DFT results

compound, space group, system, method, remark, V/N [Å³ per atom], expt.
In5N2Sb3, No. 160, -, DFT-PBEsol, -, 25.8, -
In5GaN6, P-4m2, -, DFT-PBEsol, -, 14.8, -
BaPbHf2O6, No. 38, -, DFT-PBEsol, -, 14.2, -
Ca3Hf3Sn2C2, No. 115, -, PET-MAD-S 1.6 (machine-learned potential), -, 20.6, -
AsSbSTe2, No. 160, -, PBE+D3(BJ), -, 26.3, -
TiO2, P3221, -, revPBE, -, 20.3, "TiO2 (P42/mnm): volume 10.39 Å³/atom (300 K, diffraction)"
BaMn2As2, No. 139, +1% biaxial strain in the (001) plane, CHGNet 0.3.0 (machine-learned potential), -, 21.7, -
HfN, No. 187, -, DFT-r2SCAN, -, 12.0, HfN (Fm-3m): volume 11.53 Å³/atom (diffraction)
Cd6Se5Te, P3m1, -, PET-OMat-S (machine-learned potential), -, 30.9, -
ScInSi2O7, No. 5, +2% biaxial strain in the (001) plane, SevenNet-l3i5 (machine-learned potential), -, 12.4, -
Rb4HgNi3F12, No. 166, -, PBE+U, -, 16.7, -
Hf2Ta2TiSe10, No. 156, -, vdW-DF-cx, -, 22.8, -
NiCdTi2O6, R3, -, DFT-PBEsol, -, 10.7, -
4H-SnS2, -, -, PBE+D3(BJ), -, 22.6, -
Sc2O3, No. 160, -, CHGNet 0.3.0 (machine-learned potential), -, 12.5, Sc2O3 (Ia-3): volume 11.80 Å³/atom (diffraction)
CuMgSe2, No. 160, +2% uniaxial strain along [0001], DFT-PBEsol, -, 22.9, -
Cd4ZnS3Se2, No. 160, +2.4% biaxial strain in the (0001) plane, DFT-PBEsol, -, 25.7, -
InGaAl2O6, No. 146, -, revPBE, -, 10.4, -
Al2PAs, No. 115, -, DFT-PBEsol, -, 21.7, -
MoGa2, No. 194, -, PET-MAD-S 1.6 (machine-learned potential), -, 16.5, -
Ta2VC3, P-3m1, -, MACE-MPA-0 (machine-learned potential), -, 10.5, -
rutile NbO2, No. 136, -, PET-OMat-S (machine-learned potential), -, 12.3, NbO2 (I41/a): volume 11.59 Å³/atom (diffraction)
O3-NaVO2, -, -, MACE-MPA-0 (machine-learned potential), not the ground state, 11.2, -
In2GaBAs4, No. 82, +1% biaxial strain in the (100) plane, PET-OMat-S (machine-learned potential), -, 23.6, -